DFT results

With r2SCAN+U, we obtain for V2O5 (Fdd2) a volume of 19 Å³ per atom. As measured, V2O5 (Pmmn) has a volume of 12.91 Å³/atom (diffraction). Calculations on monoclinic PdTe6Cl2 (P2_1/c, monoclinic) with r2SCAN+rVV10 yield a volume of 32 Å³ per atom. With DFT-r2SCAN, we obtain for orthorhombic BeSiAsP (I2_12_12_1, orthorhombic) a bulk modulus of 91 GPa. With r2SCAN+rVV10, we obtain for rhombohedral Lu2SI2 (R-3m, rhombohedral) a density of 7.61 g/cm³, an energy above competing phases of -23 meV/atom, a cohesive energy of 4.72 eV/atom and a states at Fermi level of 0.22 per eV per atom.